With PBEsol+D3, we obtain for RbPb2I5 (I4/mcm, no. 140) (under 2 GPa) a mean electron mass of 0.35 electron masses.

Calculations on W2Se3Te (P3m1, no. 156) (-2% [11-20] uniaxial strain) with rev-vdW-DF2 (remark: doubtful) yield a mean electron mass of 0.46 electron masses.

As measured, unstrained GaAs (zinc blende, F-43m) has an electron mass of 0.067 m_e (literature value). With WC, we obtain for GaAs (F-43m, no. 216) (constrained to the GaP lattice) a mean electron mass of 0.30 electron masses.

Calculations on ZnSnSeTe (R3m, no. 160) with LDA (remark: doubtful: the gap is so narrow that the bands may be inverted) yield a mean electron mass of 0.10 electron masses.